Comparing methods with experiment: lattice constant c

SrPd2Sb2 (P4/nmm). Calculations give 10.73 Å with r2SCAN. In the lab it is 10.668 Å (CaBe2Ge2 type, polycrystal, 298 K, 1.9 K superconducting phase (HSP), powder XRD), 10.629 Å (CaBe2Ge2 type, polycrystal, 298 K, 1.4 K superconducting phase (LSP), powder XRD) and 10.625 Å (room-temperature form, CaBe2Ge2 type).

zircon-type ScVO4 (I41/amd). Calculations give 6.074 Å with PBEsol, 6.132 Å with r2SCAN and 6.109 Å with HSE06. Experiment gives 6.136 Å (zircon), 6.12 Å (diffraction) and 6.135 Å (zircon, 300 K, neutron powder diffraction).

ScAgP2S6 (P-31c). Calculations give 12.64 Å with PBE+D3(BJ) and 12.83 Å with r²SCAN+D3(BJ). In the lab it is 12.897 Å (diffraction).

CaNiAl9 (P63/mmc). Calculations give 7.945 Å with PBE. In the lab it is 7.946 Å (diffraction).

CeAlSi (I41md). Calculations give 14.53 Å with PBEsol. In the lab it is 14.571 Å (powder X-ray diffraction).

α-Cs3Sb2Cl9 (P321). Calculations give 9.221 Å with PBEsol, 9.362 Å with r2SCAN, 9.344 Å with LAK, 9.384 Å with AM05, 9.309 Å with SCAN, 9.692 Å with BLYP, 9.834 Å with RPBE and 9.489 Å with PBE. Measurements give 9.345 Å (diffraction).

NaSr3IrO6 (R-3c). Calculations give 11.52 Å with PBEsol. Experiment gives 11.556 Å (diffraction).

NaGd3GeS7 (P63). Calculations give 5.878 Å with PBE+U. Measurements give 5.801 Å (hexagonal, single crystal).

TaSe2 (P63/mmc). Calculations give 12.68 Å with PBE+D3(BJ) and 14.45 Å with r2SCAN. In the lab it is 12.8 Å (powder XRD), 12.71 Å (2H) and 12.737 Å (2H).

LiReO3 (R3c). Calculations give 13.47 Å with r2SCAN. In the lab it is 13.403 Å (LiNbO3 type, neutron powder diffraction).

YRu2 (P63/mmc). Calculations give 8.942 Å with r2SCAN. In the lab it is 8.792 Å (C14).

ThAsSe (P4/nmm). Calculations give 8.443 Å with PBEsol. Measurements give 8.578 Å (295 K, X-ray diffraction).